Calculated properties

Within r²SCAN+U, Ge₃MoO₆ (Pmn2₁) is found to have a volume of 10.9 Å³/atom.
HfZn₃ (R3̄m) was studied in r²SCAN, where its volume equals 16.0 Å³/atom.
Within r²SCAN, CaTi₅Ag (Cmc2₁) is found to have a volume of 19.9 Å³/atom.
α-beryllium sulfate was studied in r²SCAN, where its volume equals 11.6 Å³/atom. In the lab, it shows a volume of 11.59 Å³/atom (diffraction).